Calculated properties

| formula | space group | case | functional | remark | result | measured |
|---|---|---|---|---|---|---|
| TiNbRu₂ | P4/mmm | (110)-oriented surface, 8.6 Å thick film | DFT-PBEsol | - | specific surface energy 2.54 J m-2 | - |
| Sr₂TiNbO₆ | P4/mmm | neutral Cᵢ, supercell of 30 atoms | DFT-PBEsol | - | largest displacement magnitude among host-lattice atoms 0.821 Å | - |
| ordered Sr₀.₅Ca₀.₅ | P4/mmm | (110)-oriented surface, 8.6 Å thick film | hybrid DFT (HSE06) | - | vacuum work function 2.73 eV | - |
| chalcopyrite MgSnAs₂ | - | (110)-oriented surface, 6.5 Å thick film | DFT-PBEsol | - | E_vac − E_VBM 5.13 eV | - |
| LaScTa₂O₈ | Cm | - | DFT-PBEsol | - | atomic volume 13.3 Å³/atom | - |
| zinc-blende mercury telluride | - | (110)-oriented surface, 13.8 Å thick film | DFT-PBEsol | - | theoretical E_gap 0.27 eV | bulk HgTe (F-43m): band gap = 0 eV (a semimetal, at an unstated temperature) |
| rock-salt LaAs | Fm-3m | (001) surface, 6.1 Å film | DFT-PBEsol | doubtful | mean density of states in a window of roughly ±0.2 eV centred on E_F 0.060 states/eV per atom | - |
| LiSbO₂ | P4mm | - | DFT (r2SCAN) | - | electron band mass 0.59 m_0 | - |
| ordered Ge₀.₅Si₂.₅N₄ | Pm | neutral V_Si (site 4 of 5), 28-atom cell, μ_i = μ_i(pure element) | PET-OMat-S (machine-learned potential) | - | E_form 11.18 eV | - |
| Pt₄Se₃S₃Te₂ | - | isolated sheet | HSEsol | doubtful: it includes the strain energy of another functional's geometry | alloy formation energy referenced to the corresponding Pt₂Se₃Te and Pt₂S₃Te sheets 1.634 meV/atom | - |
| hafnium oxide (HfO₂) | P4₂/nmc | (100)-oriented surface, 5.3 Å thick film | DFT-PBEsol | - | electron affinity (EA) 2.10 eV | HfO2 (phase not stated): electron affinity = 2.7 eV |
| HfTiO4 | P-421m | (100) surface, 7.1 Å film | DFT-PBE | - | E_vac − E_VBM 7.59 eV | - |
| 1T-HfS2 | P-3m1 | - | PBE+D3(BJ) | - | atomic volume 21.5 Å³/atom | - |
| Fe₃Sn | P6₃/mmc | neutral Fe_Sn, supercell of 24 atoms | DFT (r2SCAN) | - | mean density of states in a window of roughly ±0.4 eV centred on E_F 0.605 states/eV per atom; spin polarization near E_F -43.09 %; total magnetization of the cell 49.49 μ_B; maximum atom-resolved spin moment 3.062 μ_B | - |
| ordered Ga₀.₅Al₀.₅Sb | R3m | (112̄0)-oriented surface, 6.6 Å thick film | revPBE | doubtful: the gap is so narrow that the bands may be crossed or inverted | theoretical min. direct gap 0.370 eV | - |
| PdPtSTe | R3m | P_S, substituted fraction x = 1/7 | PET-MAD-S 1.6 (machine-learned potential) | doubtful: it includes the strain energy of another functional's geometry | substitution energy -0.21 eV | - |